Computed values

According to PET-OMat-S (machine-learned potential), TaTiSi2 (space group R-3m) has a mean atomic volume of 16.8 Å³ per atom.

Experimentally, Si (Fd-3m) has a smallest direct gap of 3.4 eV (diamond, approximate). At the PBE0@PBE level, diamond cubic Si (space group Fd-3m) shows a calculated E_g (direct) of 3.912 eV.

At the PET-OMat-S (machine-learned potential) level, TiSi2C3 (space group I-4m2, tetragonal) shows a bulk modulus K of 184 GPa.

According to PBEsol, CuAu-ordered GaP0.5As0.5 has a mean atomic volume of 21.3 Å³ per atom.

At the PBE level, LuYAl2O6 (space group R32) (-1% biaxial strain in the (0001) plane) shows a ΔE vs. the undeformed cell of 3.391 meV atom⁻¹ and an average in-plane stress (σ_xx + σ_yy)/2 (tensile > 0) of -5.061 GPa.

At the HSE06 level, an atomically thin sheet of ordered Zr0.5Ti0.5PCl (remark: doubtful) shows an electron affinity (EA) of 4.50 eV.

According to PBE, ordered AgGa0.5Al0.5S2 (space group I-4, tetragonal) has a calculated electronic band gap of 1.48 eV.

According to GFN1-xTB (tight binding), rock-salt PbSe (space group Fm-3m) (+3% uniaxial strain along [110]) has a ΔE vs. the undeformed cell of 4.751 meV atom⁻¹ and a tension-positive uniaxial stress of 1.984 GPa.

At the r2SCAN level, BaSrHfSnO6 (space group Pmmm) (+0.8% uniaxial strain along [010]) shows an electron band mass of 0.36 m_0.

At the PBEsol level, Fe2Ni (space group P-3m1, trigonal) shows a magnetic moment of 1.87 μB per atom.

At the PW91 level, Fe5Co3Pt2 (space group P4/mmm, tetragonal) (biaxially strained by -2% in the (001) plane) shows a magnetic moment of 1.96 μB per atom.

At the PBE level, NaAlO2 (space group R-3m, rhombohedral) shows a min. optical phonon freq. at Γ (imag. as negative) of -161.2 cm^-1 and an average ε_∞ of 3.524.

Experiment gives unstrained CaH2O2 (P-3m1) a volume of 10.97 Å³/atom (298 K, diffraction). According to PBE+D3(BJ), portlandite CaH2O2 (biaxially strained by +1.5% in the (0001) plane) has a mean atomic volume of 10.8 Å³ per atom.

At the r2SCAN level, CeRhIn5 (space group P4/mmm) shows a magnetic moment of 0.15 μB per atom.

According to rigid-ion Morse (force field), cassiterite (SnO2) ((001) plane strained biaxially by +2%, remaining dimensions unchanged) has a ΔE vs. the undeformed cell of 13.81 meV atom⁻¹ and an average in-plane stress (σ_xx + σ_yy)/2 (tensile > 0) of 8.766 GPa.

According to LDA, GeSi11 (space group Pmm2, orthorhombic) (under uniaxial strain of +1% in the [010] direction) has a mean atomic volume of 20.1 Å³ per atom.

At the LDA level, Fe2CoNi (space group Cm) (at 2.5 GPa) shows a calculated electronic band gap of 0.00 eV.

At the MACE-MPA-0 (machine-learned potential) level, Ga5SbP2As4 (space group R3, rhombohedral) shows a mean atomic volume of 23.8 Å³ per atom.

At the PBE+U level, VF2 (space group P42/mnm, tetragonal) ((001) plane strained biaxially by +1%, remaining dimensions unchanged) shows a magnetic moment of 1.00 μB per atom.

According to r2SCAN, RbMg2AsSe (space group I-4m2, tetragonal) has a min. optical phonon freq. at Γ (imag. as negative) of 35.41 cm^-1.

According to PBE, zinc-blende Si0.5Ge0.5 has a calculated E_g (direct) of 1.285 eV.

According to PBE, CuAlAsBr (space group I212121, orthorhombic) (biaxially strained by +0.8% in the (001) plane) has a longest Al bond length in the first coordination shell of 2.528 Å and an ε_zz (z normal to the (001) plane) of -0.751 %.

According to PBEsol, Na4Mg2SeS3 (space group Fmm2) (+3% uniaxial strain along [010]) has a min. optical phonon freq. at Γ (imag. as negative) of 101.5 cm^-1, an average ε_∞ of 3.622 and a polarization-averaged long-wavelength refractive index of 1.903.

At the r2SCAN level, InCuAl2O4 (space group P-6m2, hexagonal) shows a bulk modulus K of 176 GPa.

According to PBEsol, Sn3S2Se (space group Immm) has a lattice constant a of 4.105 Å, a lattice constant b of 5.814 Å, a unit-cell edge length c of 12.30 Å, a crystal density of 5.646 g cm⁻³, a nearest-neighbor distance averaged over all atoms of 2.873 Å and a minimum distance from S to its nearest neighbors of 2.862 Å.

At the rev-vdW-DF2 level, ordered MoSe0.25Te1.75 (space group Pm, monoclinic) (biaxially strained by +1.5% in the (001) plane) shows an average in-plane stress (σ_xx + σ_yy)/2 (tensile > 0) of 2.226 GPa.

At the LDA level, NdRuO3 (space group Pm-3m) shows an average DOS within approximately ±0.2 eV of the Fermi level of 2.762 states/eV per atom, a spin polarization ratio near the Fermi energy of 76.52 % and a maximum local spin moment of 3.258 μ_B.

According to PBE, Zn7S2Se5 (space group R3m) (+2.25% uniaxial strain along [0001]) has a mean atomic volume of 22.9 Å³ per atom.

According to PBE, Ti2GaAl (space group Pmmm) (+1% biaxial strain in the (001) plane) has a mean atomic volume of 16.2 Å³ per atom.

According to PBE+D3(BJ), Na4PbO4 (space group P-1, triclinic) has an electron band mass of 0.38 m_0.

According to PBEsol, Li3SbTe4 (space group Pm-3m, cubic) has a lattice constant a of 5.885 Å, a crystal density of 5.320 g cm⁻³ and a nearest-neighbor distance averaged over all atoms of 2.942 Å.

At the rev-vdW-DF2 level, W4SeTe7 (space group Pm) shows an E_form of -0.11 eV/atom.